With PET-MAD-S 1.6+D3(BJ) (machine-learned potential), we obtain for HfSSe (C2/m) a mean atomic volume of 23.9 Å³/atom.
Experimentally, unstrained TiO2 (I41/amd) has a volume of 11.37 Å³/atom (298 K, diffraction). Calculations on TiO2 (anatase) (-1.5% uniaxial strain along [001]) with GFN1-xTB (tight binding) yield a mean atomic volume of 10.1 Å³/atom.
As measured, unstrained MgO (Fm-3m) has a volume of 9.31 Å³/atom (296 K, diffraction). Calculations on MgO (Fm-3m) (+1.5% biaxial strain in the (111) plane) with r2SCAN yield a mean atomic volume of 9.5 Å³/atom.
With LDA, we obtain for PbTiS3 (Pm-3m) a mean atomic volume of 20.3 Å³/atom.